Ca2Cu6P5 (I4/mmm): calculated and measured properties

Debye temperature: calculated: r²SCAN 436 K | lab: 265 K (from the heat capacity's T³ term, on a polycrystal)
Band gap: calculated: PBE+D3(BJ) 0.00 eV; GGA-PBE 0.00 eV; AM05 0.00 eV; GGA-PBEsol 0.00 eV; r2SCAN+D3(BJ) 0.00 eV; LDA 0.00 eV; optB88-vdW 0.00 eV; r2SCAN+rVV10 0.00 eV; r²SCAN 0.00 eV | lab: 0 eV (a metal, no gap)
Lattice constant c: calculated: GGA-PBE 24.64 Å; r²SCAN 24.45 Å | lab: 24.663 Å (tetragonal, single and double Cu-P layers, 300 K, powder XRD); 24.657 Å